DFT results

As8S9 (R-3m) | rev-vdW-DF2 | V/N 21 Å3/atom; vs expt.: As8S9 (P2/c): volume = 25.21 Å³/atom (diffraction)
monoclinic C10H9NO2 (#4) | PET-OMAD-S+D3(BJ) (machine-learned potential) | wavenumber of the lowest-lying optical phonon at the Brillouin zone centre (negative if imaginary) -126.6 cm⁻¹
Sc5Co4Ge (P4/mmm) | DFT-PBEsol | D_calc 5.779 g/cm3 | average distance from each atom to its closest neighbor 2.680 Å | unit-cell parameter a 3.115 Å | lattice parameter c 15.79 Å | average Ge-site bond length (12 nearest neighbors) 2.930 Å
tetragonal CaAgTeF (#129), -1% [001] uniaxial strain | hybrid DFT (HSE06) | V/N 21 Å3/atom